Computed values

Hg2Zn2STe3 [#1]
functional: PET-OMat-S+D3(BJ) (machine-learned potential)
average volume per atom: 29 Å^3/atom

CaMg3 [#194]
functional: PET-MAD-S 1.6 (machine-learned potential)
average volume per atom: 27 Å^3/atom

Pd6InSb [#139]
functional: HSE06 hybrid DFT
average volume per atom: 16 Å^3/atom

CuMoO4-III [P-1]
functional: r2SCAN meta-GGA
remark: not the ground state
average volume per atom: 11 Å^3/atom
observed: volume = 11.13 Å³/atom (diffraction)

Ag5Au3Sn [#44]
functional: DFT (PBEsol)
average volume per atom: 17 Å^3/atom

Cd4Hg2SeSTe4 [#21]
functional: r2SCAN meta-GGA
average volume per atom: 32 Å^3/atom

Hf3TiTa4Cr4 [#10]
functional: SevenNet-0 (machine-learned potential)
average volume per atom: 17 Å^3/atom

Hf6In2S [#225]
functional: DFT (PBEsol)
average volume per atom: 21 Å^3/atom

ordered In0.5Ga0.5Te [#156]
functional: r²SCAN+D3(BJ)
average volume per atom: 33 Å^3/atom

SrIrRhO6 [P312]
functional: r²SCAN-L
average volume per atom: 14 Å^3/atom

Lu2AlGaC2 [#6]
functional: r2SCAN meta-GGA
average volume per atom: 15 Å^3/atom

CsRb7As2I2 [#6]
functional: DFT (PBEsol)
average volume per atom: 51 Å^3/atom